First-principles data

GGA-PBEsol predicts that TlGaTe2 [R-3m, no. 166] has a D(E) averaged from about 0.2 eV below to about 0.2 eV above E_F of 0.352 states/eV per atom.
PET-OMat-S (machine-learned potential) predicts that Fe3Pt2Mn [P4/mmm, no. 123] has a bulk modulus B_0 of 229 GPa.
GGA-PBEsol predicts that rutile MoO2 [P42/mnm] has a total magnetic moment per atom of 0.62 Bohr magnetons per atom.
GGA-PBEsol gives KRbMn2F6 [Fm-3m, no. 225] ((001)-plane biaxial strain: +1.5%) a computed smallest direct gap of 2.735 eV.
LDA predicts that ordered Mg0.75Zn0.25O [Cmmm, no. 65] has a polycrystalline shear wave velocity of 5.142 km/s and a Debye temperature derived from elastic moduli of 808.0 K.
GGA-PBEsol gives NdNiPdAl3 [P63/mmc, no. 194] ((0001)-plane biaxial strain: -1%) a cell length a of 5.303 angstrom, a unit-cell parameter c of 8.206 angstrom, a volumetric mass density of 6.487 g/cc, a mean distance to the closest neighbouring atom of 2.643 angstrom, a minimum first-shell distance around Ni of 2.560 angstrom and a longest Ni bond length in the first coordination shell of 2.560 angstrom.
r²SCAN predicts that Sr3CoMnO6 [R-3c, no. 167] has a total magnetic moment per atom of 0.36 Bohr magnetons per atom.
HSE06@PBE predicts that HfZr2GeO8 [Cm, no. 8] has a computed smallest direct gap of 5.459 eV.
GGA-PBEsol predicts that NbAs [I41md] (remark: without LO-TO splitting) has a highest Γ-point phonon frequency of 272 cm-1. When it is measured, the highest zone-centre phonon is 268 cm⁻¹ (at room temperature, by Raman spectroscopy, on a single crystal).
PBE+D3(BJ) gives CuBr [P63/mmc] a volume of 21.4 Å3/atom. When CuBr (F-43m) is measured, the volume is 23.09 Å³/atom (diffraction).
LDA predicts that a freestanding sheet of SbNbC2 has an effective mass of electrons of 0.27 m₀.
PBE+D3(BJ) gives WMoS3Se [P3m1] (-1.5% biaxial strain in the (0001) plane) a strain energy of 7.096 meV atom⁻¹ and a mean in-plane stress σ_∥ (positive = tensile) of -4.354 GPa.